| Formula | Space group | expt. | Method | Debye temperature T_D [K] |
|---|---|---|---|---|
| ZrSiS | P4/nmm | - | HSEsol | 593 |
| gamma-Si₃N₄ | No. 227 | Si3N4 (phase not stated): Debye temperature = 1150 K | B3LYP | 1326 |
| half-Heusler LuPtBi | - | Debye temperature = 190 K (cubic half-Heusler, calorimetric, specific heat) | r²SCAN0 | 233 |
| GdAgGe | No. 189 | - | r²SCANh | 297 |